At the GGA-PBE level, C2ScTa (P6_3/mmc, No. 194) (biaxial ε_∥ = +1%, (11-20) plane) shows an out-of-plane strain normal to (11-20) of -0.574 %.

At the GGA-PBEsol level, AgCu2Al3O6 (C2/m) (-1.5% biaxial strain in the (001) plane) shows a distance from aluminum to the furthest atom in its first coordination sphere of 1.959 Å and an out-of-plane strain normal to (001) of 1.668 %.

According to SevenNet-0 (machine-learned potential), CGa2NTi4 (P-3m1, No. 164) has a K_0 of 150 GPa.

According to GGA-PBE, Co6MoTa (P-6m2, No. 187) has a theoretical electronic band gap of 0.00 eV.

At the PET-OMat-S (machine-learned potential) level, ordered In0.6Al0.4P (I-4m2, No. 119) (biaxial ε_∥ = +2%, (001) plane) shows an energy relative to the unstrained structure of 5.564 meV/atom and an average in-plane stress (tensile positive) of 1.813 GPa.

At the GGA-PBE level, spinel CdGa2O4 (Fd-3m) (+1% uniaxial strain along [110]) shows a crystal density of 6.273 g/cm3, a mean nearest-neighbour distance of 2.051 Å, a d_min(Ga–first shell) of 2.031 Å, a distance from gallium to the furthest atom in its first coordination sphere of 2.048 Å and an average Poisson strain of -0.356 %. In experiments on unstrained CdGa2O4 (spinel, Fd-3m), the density is 6.62 g/cm³ (X-ray density).

At the GGA-PBE level, Co2FePd (P4mm, No. 99) (biaxial ε_∥ = +3.6%, (110) plane) shows a V/N of 12.7 Å3/atom.

According to MACE-MPA-0 (machine-learned potential), AgAuInPd (F-43m, No. 216) has a ΔH_f of -0.23 eV/atom.

According to LDA, CrGe3La (P6_3/mmc, No. 194) has a DOS near E_F (about ±0.2 eV) of 0.392 states/eV per atom, a spin polarisation near the Fermi level of -48.98 % and a largest single-site spin moment (m_max) of 1.386 μB. Experimentally, it has an ordered moment of 1.25 μB (hexagonal BaNiO3-type, for Cr).

According to LDA, PbZnTe2 (R-3m) (at 2 GPa) has a V/N of 26.6 Å3/atom.

According to PET-OMAD-S+D3(BJ) (machine-learned potential), anatase-type zirconia has a frequency of the lowest Γ-point optical mode (negative values denote imaginary frequencies) of 115.0 cm^-1.

At the RPBE level, fluorite-type PtAl2 (Fm-3m) shows a DOS near E_F (about ±0.2 eV) of 0.401 states/eV per atom and a Fermi-surface average of v_F of 9.922 10⁵ m/s.

According to GGA-PBEsol, SnGeSi2O8 (Cmm2) (-0.8% biaxial strain in the (100) plane) has a unit-cell edge length a of 6.159 Å, a b of 6.225 Å, a c-axis lattice parameter of 5.728 Å, a crystal density of 5.679 g/cm3, a mean nearest-neighbour distance of 1.812 Å and a d_min(Sn–first shell) of 2.007 Å.

According to GGA-PBEsol, C2MoV (P-3m1, No. 164) has a unit-cell edge length a of 2.869 Å, a c-axis lattice parameter of 5.458 Å, a crystal density of 7.296 g/cm3 and a mean nearest-neighbour distance of 2.128 Å.

According to r²SCAN, HfN2V (P-6m2, No. 187) ((0001) plane strained biaxially by +2.4%, remaining dimensions unchanged) has a DOS near E_F (about ±0.2 eV) of 0.551 states/eV per atom, a Fermi-surface average of v_F of 2.981 10⁵ m/s, an energy relative to the unstrained structure of 22.94 meV/atom and an average in-plane stress (tensile positive) of 14.73 GPa.

At the GGA-PBEsol level, diniobium carbide (Nb2C) (P-3m1, No. 164) shows a DOS near E_F (about ±0.2 eV) of 0.471 states/eV per atom.

According to GGA-PBEsol, ZrNiGe2 (Pmn21) has a unit-cell edge length a of 3.905 Å, a b of 5.955 Å, a c-axis lattice parameter of 5.429 Å, a crystal density of 7.766 g/cm3, a mean nearest-neighbour distance of 2.477 Å and a d_min(Zr–first shell) of 2.695 Å.

At the LDA level, CoAl2 (Cmmm) shows a DOS near E_F (about ±0.2 eV) of 0.429 states/eV per atom.

According to r²SCAN, ordered YSc0.5Ga0.5N2 (P2/m, No. 10) has a frequency of the lowest Γ-point optical mode (negative values denote imaginary frequencies) of -101.7 cm^-1.

According to GGA-PBEsol, ordered Mg0.25Zn0.75O (P3m1, No. 156) (under uniaxial strain of -2% in the [0001] direction) has a V/N of 11.8 Å3/atom.

At the r²SCAN level, ordered Sc0.5In0.5N (R-3m, No. 166) (biaxial ε_∥ = +3%, (11-20) plane) shows a frequency of the lowest Γ-point optical mode (negative values denote imaginary frequencies) of 104.1 cm^-1.

According to GGA-PBEsol, L11 CoPt (R-3m) (spins ferromagnetic) has a net spin moment of 1.05 μB/atom. Experimentally, CoPt (tetragonal, P4/mmm) has a saturation moment per atom of 1.18 μB.

According to PET-MAD-S 1.6 (machine-learned potential), ordered Mg2Ge0.5Si0.5O4 (P3m1, No. 156) (under uniaxial strain of -0.8% in the [0001] direction) has an energy relative to the unstrained structure of 0.657 meV/atom and a uniaxial stress σ (positive in tension) of -2.463 GPa.

At the MEAM (force field) level, MnCoNi6 (P4/mmm) (+1.5% biaxial strain in the (001) plane) shows a V/N of 11.3 Å3/atom.